Computed values

hcp Fe (P6_3/mmc, no. 194), applied [0001]–[1-100] shear of +0.75% by HSE06 -> frequency of the lowest Γ-point optical mode (negative values denote imaginary frequencies) 253.7 1/cm
intermetallic Ag6In (C2/m, no. 12), constrained to the Ag6Al lattice by r2SCAN -> frequency of the lowest Γ-point optical mode (negative values denote imaginary frequencies) 77.25 1/cm
MgAg2SnS4 (P-42m), -2% biaxial strain in the (001) plane by rVV10 -> cell volume per atom 24.2 A^3/atom
sodium sulfide Na2S5 (C2/m, no. 12) by PBEsol -> harmonic mean of the directional hole effective masses 0.458 m_e, polycrystalline shear modulus in the Voigt-Reuss-Hill approximation 10.81 GPa, Young's modulus (Voigt–Reuss–Hill average) 28.84 GPa, Poisson's ratio (Voigt–Reuss–Hill average) 0.333, longitudinal sound velocity v_l (polycrystalline) 4.222 km s⁻¹
intermetallic NaBi2 (Fd-3m, no. 227) by WC (remark: doubtful) -> density of electronic states g(E) within roughly 0.2 eV on either side of the Fermi level 0.631 states/eV per atom
Li4In3Ga (P4/mmm) by PET-OMat-S (machine-learned potential) (remark: doubtful: it relaxed to a cell whose proportions differ from the given one's by over 8%; without LO-TO splitting) -> highest phonon wavenumber at q = 0 (without LO–TO splitting) 324 1/cm
Ag1 Al3 As2 Se2 (P-4m2, no. 115) by PBEsol -> bulk modulus 67 GPa
Ca2YS3 (P-3m1) by optB88-vdW (remark: without LO-TO splitting) -> highest phonon wavenumber at q = 0 (without LO–TO splitting) 306 1/cm
C15 NbCr2 (Fd-3m, no. 227), +1.2% [110] uniaxial strain by PBEsol (remark: without LO-TO splitting) -> highest phonon wavenumber at q = 0 (without LO–TO splitting) 413 1/cm
Al2 As1 Ga3 Sb4 (Imm2, no. 44), [010] axis strained by +1.5%, remaining dimensions unchanged by PBEsol -> total energy per atom referenced to zero strain 1.939 meV atom⁻¹, uniaxial stress σ (positive in tension) 1.486 GPa
La6Al3ZnCd2 (Cmmm) by r2SCAN -> enthalpy of formation -0.38 eV/atom
tin selenide Sn2Se3 (C2/m, no. 12) by LDA -> density of electronic states g(E) within roughly 0.4 eV on either side of the Fermi level 0.397 states/eV per atom
intermetallic VMnGa2 (F-43m, no. 216), constrained to the VMnAl2 lattice by MACE-MPA-0 (machine-learned potential) -> frequency of the lowest Γ-point optical mode (negative values denote imaginary frequencies) 143.4 1/cm
W2GaC (R3m) by HSE06 -> frequency of the lowest Γ-point optical mode (negative values denote imaginary frequencies) 109.4 1/cm
Br4 Ca1 Cl2 Li2 Mg1 (P1, no. 1) by PET-MAD-S 1.6+D3(BJ) (machine-learned potential) -> polycrystalline shear modulus in the Voigt-Reuss-Hill approximation 15.33 GPa, Young's modulus (Voigt–Reuss–Hill average) 39.10 GPa, highest zone-center phonon frequency of the computed cell 306.7 1/cm, energy of mixing ΔE_mix (reference states: Li2CaMgCl6 and Li2CaMgBr6, both in space group R3) 3.740 meV atom⁻¹, Poisson's ratio (Voigt–Reuss–Hill average) 0.275, longitudinal sound velocity v_l (polycrystalline) 3.910 km s⁻¹
intermetallic YNiAuZn (R3m, no. 160), under biaxial strain of +1.5% in the (0001) plane by PBEsol -> density of electronic states g(E) within roughly 0.2 eV on either side of the Fermi level 0.567 states/eV per atom, Fermi velocity averaged over the Fermi surface 5.354 10⁵ m/s, total energy per atom referenced to zero strain 4.171 meV atom⁻¹, average in-plane stress (σ_xx + σ_yy)/2 (tensile > 0) 2.373 GPa
S7 Se1 Ta2 W2 (P3m1, no. 156) by rVV10 (remark: without LO-TO splitting) -> highest phonon wavenumber at q = 0 (without LO–TO splitting) 398 1/cm
palladium tin telluride PdSnTe4 (C2/m, no. 12), constrained to the PdSnSe4 lattice by rVV10 (remark: without LO-TO splitting) -> highest phonon wavenumber at q = 0 (without LO–TO splitting) 207 1/cm
stannite Cu2ZnSnSe4 by PBEsol (remark: without LO-TO splitting) -> highest phonon wavenumber at q = 0 (without LO–TO splitting) 223 1/cm; vs experiment: Cu2ZnSnSe4 (I-4): highest zone-centre phonon = 236 cm⁻¹ (powder, Raman)
Zn3Ge (Pm-3m) by HSE06 -> bulk modulus 68 GPa
CuCrO2 (Cmcm), at 6 GPa by PBEsol -> highest zone-center phonon frequency of the computed cell 746.6 1/cm, highest spin magnetic moment among all atomic sites 2.314 μB; vs experiment: CuCrO2 (R-3m): ordered moment = 2.8 μB (for Cr, give or take 0.2, the largest moment of an elliptical helix, at 5 K, by neutron diffraction, on a single crystal)
Na2YInI6 (R3) by HSE06 -> electron effective mass m* 1.00 m_e
ordered NbS0.75Se1.25 (P3m1, no. 156), +2.4% [1-100] uniaxial strain by LDA -> density of electronic states g(E) within roughly 0.4 eV on either side of the Fermi level 0.744 states/eV per atom
lead tin mercury telluride Pb2Sn2HgTe5 (Cm, no. 8) by r2SCANh -> cell volume per atom 33.7 A^3/atom